Computed values

formula	space group	system	functional	remark	result	measured
Be2Hg5Te7	Cm	neutral Hg vacancy (site 4 of 5), 42-atom cell, from the pure elements	r2SCAN	-	defect formation energy 1.01 eV	-
Y$_4$SnC$_2$Bi(11$\bar{2}$0) surface	P$\bar{6}$m2, hexagonal	5.4 Å film	PBEsol	-	density of states within about 0.2 eV of the Fermi level 0.672 states/eV per atom	-
YWN3	C2/c	(001) surface, 8.7 Å film	TM	-	theoretical smallest direct gap 1.698 eV	-
HfBa$_2$Se$_4$	I4/mmm, tetragonal	-	HSE06	-	volume 31.2 Å³/atom	-
ZrSrPI(11$\bar{2}$0) surface	R3m, rhombohedral	4.0 Å film	HSE06	-	theoretical band gap 0.28 eV	-
Cd3ZnS3Se	Cm	(010) surface, 4.1 Å film	PBEsol	-	ionization energy 6.11 eV	-
Pt$_3$SnS$_4$Se$_4$	P$\bar{3}$m1, trigonal	Te at the S position ($\mathrm{Te_{S}}$) (site 1 of 2), 1 in 16	SCAN+rVV10	doubtful: it includes the strain energy of another functional's geometry	substitution energy 0.20 eV	-
PtTaSe$_5$	Cmcm, orthorhombic	-	PET-OMat-S (machine-learned potential)	doubtful: it includes the strain energy of another functional's geometry	energy of formation -0.52 eV/atom	-
AuY$_2$Si$_2$	-	thin (100)-oriented layer, about 10 Å thick (on the ordered crystal's own axes), with La for the outermost Y	r2SCAN	-	density of states within about 0.2 eV of the Fermi level 0.526 states/eV per atom	-
GaTlK$_2$F$_6$	R$\bar{3}$, rhombohedral	O at the F position ($\mathrm{O_{F}}$), 1 in 18	B1WC	-	theoretical widest gap near the Fermi level 3.091 eV; theoretical gap between filled and empty levels 1.915 eV; net spin moment of the cell 1 μB; largest spin moment on one atom 0.498 μB	-
zinc-blende InP	F-43m	neutral In vacancy, 32-atom cell, In-rich	SevenNet-l3i5 (machine-learned potential)	-	defect formation energy 2.83 eV	-
BaZn2Al	R-3m	(11-20) surface, 8.8 Å film	r2SCAN+SOC	-	density of states within about 0.2 eV of the Fermi level 0.649 states/eV per atom	-
NiScLaS$_3$(010) surface	P2$_1$/m, monoclinic	5.6 Å film	r2SCAN	-	ionization energy 3.76 eV	-
GaPd$_2$Sr$_2$	Immm, orthorhombic	-	r2SCAN+rVV10	doubtful: it includes the strain energy of another functional's geometry	energy of formation -0.68 eV/atom	-
Sn$_4$Cu$_4$PdNi$_7$	Pmmm, orthorhombic	-	r2SCAN+rVV10	-	theoretical band gap 0.00 eV	-
CrLiSe$_2$(11$\bar{2}$0) surface	R$\bar{3}$m, rhombohedral	7.3 Å film	HSE06	-	largest spin moment on one atom 3.199 μB	-
chalcopyrite AlAgS$_2$	I$\bar{4}$2d, tetragonal	-	HSE06	-	theoretical band gap 3.20 eV	band gap 3.13 eV (single crystal, room-temperature gap)
Sc$_4$As$_2$PSe	P4/mmm, tetragonal	-	MS2	-	energy of formation -1.59 eV/atom	-
Mg3Zn18S9P2Te10	Cm	close pair	r2SCAN	-	lattice constant a 18.12 Å; lattice constant b 11.93 Å; lattice constant c 10.11 Å; shortest distance between the two P atoms 3.873 Å	-
ZnTi$_3$CN	P$\bar{3}$m1, trigonal	Si at the C position ($\mathrm{Si_{C}}$), 1 in 8	r2SCAN	-	substitution energy 4.01 eV	-
MgS2	R-3m	(11-20) surface, 3.9 Å film	PBEsol	-	electron affinity 3.90 eV	-
Sn$_3$Ti$_2$Se$_{10}$	C2/m, monoclinic	2D form, 1 layer	MS1	doubtful: it includes the strain energy of another functional's geometry	energy of formation -0.62 eV/atom	-
In$_5$PtY$_3$(10$\bar{1}$0) surface	P$\bar{6}$2m, hexagonal	6.4 Å film	PBEsol	doubtful	density of states within about 0.2 eV of the Fermi level 0.945 states/eV per atom	-
beta-GaAgO$_2$(100) surface	-	13.6 Å film	SCAN+rVV10	-	ionization energy 5.73 eV	-